Computed values

Q: What does rev-vdW-DF2 give for MgAlPO5 (P21/c) (+2.25% shear strain between [010] and [001])?
A: The calculated energy gap is 4.94 eV.

Q: What does r²SCANh give for ZnCdCu<sub>2</sub>F<sub>8</sub> (zinc cadmium copper fluoride) (Cccm)?
A: The calculated energy gap is 3.77 eV.

Task: estimate the revPBE result for LiVO<sub>2</sub> (lithium vanadium oxide) (R-3m) (-2% [0001] uniaxial strain).
Answer: calculated energy gap 0.00 eV

Q: What does PBEsol0 give for ordered SnS<sub>1.25</sub>Se<sub>0.75</sub> (P3m1)?
A: The calculated energy gap is 1.59 eV.
As measured, SnS1.25Se0.75 (alloy, P-3m1) has an optical gap of 1.71 eV (300 K, piezoreflectance).

Q: What does r²SCAN+D3(BJ) give for CdHgAsCl (P3m1)?
A: The calculated energy gap is 0.00 eV.

Q: What does HSE06 give for HfZrTi<sub>2</sub>O<sub>8</sub> (hafnium zirconium titanium oxide) (P422) (-4.5% [110] uniaxial strain)?
A: The calculated energy gap is 4.50 eV.

Task: estimate the PBEsol result for IrPtCu9Al (Imm2) (-4.5% biaxial strain in the (001) plane).
Answer: calculated energy gap 0.00 eV

Task: estimate the LDA result for VWO<sub>5</sub> (vanadium tungsten oxide) (Pmn2<sub>1</sub>) (-1.2% biaxial strain parallel to (001)).
Answer: calculated energy gap 0.00 eV

Task: estimate the PBE0 result for Sc<sub>2</sub>InGaN<sub>4</sub> (scandium indium gallium nitride) (Cmmm).
Answer: calculated energy gap 2.08 eV

Task: estimate the optB86b-vdW result for hcp Ru (P63/mmc) (+2.25% biaxial strain in the (0001) plane).
Answer: calculated energy gap 0.00 eV
As measured, unstrained Ru (hexagonal, P63/mmc) has a band gap of 0 eV (a metal, no gap).

Q: What does r2SCAN give for NaLaZr<sub>2</sub>O<sub>6</sub> (sodium lanthanum zirconium oxide) (Fm-3m)?
A: The calculated energy gap is 3.09 eV.

Task: estimate the rev-vdW-DF2 result for wolframite-type ScTaO<sub>4</sub> (-1.5% [100] uniaxial strain).
Answer: calculated energy gap 4.01 eV

Q: What does r2SCAN give for In4AlP5 (R3m) (on the lattice of In4AlAs5)?
A: The calculated energy gap is 0.77 eV.
Experimentally, Al0.2In0.8P (P63mc) has a band gap of 1.8 eV (nanostructure, 300 K, broad cathodoluminescence peak assigned to the shell).

Q: What does WC give for InGaPAs (R3m) (-1.5% biaxial strain parallel to (0001)) (remark: doubtful: the gap is so narrow that the bands may be crossed or inverted)?
A: The calculated energy gap is 0.12 eV.

Task: estimate the HSE06 result for TeBr<sub>2</sub> (P4<sub>2</sub>/mnm).
Answer: calculated energy gap 1.62 eV

Task: estimate the HSE06 result for Ge2Sc2Te5 (P-3m1) (P-3m1 order with 14% unlike pairs).
Answer: calculated energy gap 0.00 eV